1. antiperovskite SnSr3O: PET-OMAD-S (machine-learned potential) cell volume per atom 26.4 Å³ per atom
2. hexagonal AlMoTiC (#186): DFT (PBEsol) cell volume per atom 13.2 Å³ per atom
3. zinc-blende GaAs (F-43m), at 3 GPa: DFT (PBEsol) cell volume per atom 21.8 Å³ per atom; vs measured: GaAs (F-43m) at ambient pressure: volume = 22.59 Å³/atom (diffraction)
4. cubic SnPd2Li (#225): DFT-LDA cell volume per atom 14.8 Å³ per atom; vs measured: volume = 15.36 Å³/atom (diffraction)
5. rhombohedral Al2Li3 (#166): DFT (PBE) cell volume per atom 16.2 Å³ per atom
6. NaCl-type strontium sulfide: DFT-LDA cell volume per atom 25.7 Å³ per atom; vs measured: volume = 27.14 Å³/atom (diffraction)
7. antifluorite sodium selenide: PBE+D3(BJ) cell volume per atom 25.0 Å³ per atom; vs measured: volume = 26.31 Å³/atom (diffraction)
8. tetragonal InNa2 (#140): SevenNet-0 (machine-learned potential) cell volume per atom 32.4 Å³ per atom
9. tetragonal AlBP2 (#115): DFT (PBEsol) cell volume per atom 15.7 Å³ per atom
10. RbO3I (R3m): r2SCAN meta-GGA cell volume per atom 18.6 Å³ per atom; vs measured: RbO3I (Pm-3m): volume = 18.47 Å³/atom (diffraction)
11. rhombohedral magnesium cyanamide (#166), -1.2% biaxial strain in the (0001) plane: r2SCAN meta-GGA cell volume per atom 10.6 Å³ per atom
12. cadmium thiogallate (CdGa2S4), at 1.5 GPa: PET-OMAD-S (machine-learned potential) cell volume per atom 21.4 Å³ per atom; vs measured: CdGa2S4 (I-4) at ambient pressure: volume = 22.37 Å³/atom (diffraction)
13. parascandolaite (potassium magnesium fluoride): PET-MAD-S 1.6+D3(BJ) (machine-learned potential) cell volume per atom 12.4 Å³ per atom; vs measured: volume = 12.70 Å³/atom (diffraction)
14. zinc-blende AlAs (F-43m), +1.5% uniaxial strain along [111]: GFN1-xTB (tight binding) cell volume per atom 21.9 Å³ per atom; vs measured: unstrained AlAs (F-43m): volume = 22.67 Å³/atom (diffraction)
15. zinc-blende BeSe (F-43m): DFT (PBE) cell volume per atom 17.4 Å³ per atom
16. antifluorite lithium selenide (#225), -2% biaxial strain in the (111) plane: PET-OMat-S (machine-learned potential) cell volume per atom 17.5 Å³ per atom; vs measured: unstrained Li2Se (Fm-3m): volume = 18.05 Å³/atom (diffraction)
17. tetragonal SnAuPd (#139): PET-OMAD-S (machine-learned potential) cell volume per atom 18.4 Å³ per atom
18. tetragonal ZnCa2N2 (#139), at 4 GPa: DFT (PBE) cell volume per atom 15.6 Å³ per atom; vs measured: ZnCa2N2 (I4/mmm) at ambient pressure: volume = 16.26 Å³/atom (diffraction)
19. tetragonal Al2GaAs3 (#119): r2SCAN meta-GGA cell volume per atom 22.8 Å³ per atom
20. NaZnAs (P4/nmm): PET-OMAD-S (machine-learned potential) cell volume per atom 20.0 Å³ per atom
21. rock-salt barium selenide, +0.75% biaxial strain in the (001) plane: DFT (PBEsol) cell volume per atom 35.7 Å³ per atom; vs measured: unstrained BaSe (Fm-3m): volume = 35.94 Å³/atom (diffraction)
22. Sc4Se3S (Pm-3m): PET-OMAD-S (machine-learned potential) cell volume per atom 19.0 Å³ per atom
23. rhombohedral GaScN2 (#166): DFT (PBEsol) cell volume per atom 10.3 Å³ per atom
24. TiS (P4/nmm): CHGNet 0.3.0 (machine-learned potential) (remark: doubtful: it relaxed to a cell whose proportions differ from the given one's by over 8%) cell volume per atom 17.6 Å³ per atom; vs measured: TiS (R-3m): volume = 14.86 Å³/atom (diffraction)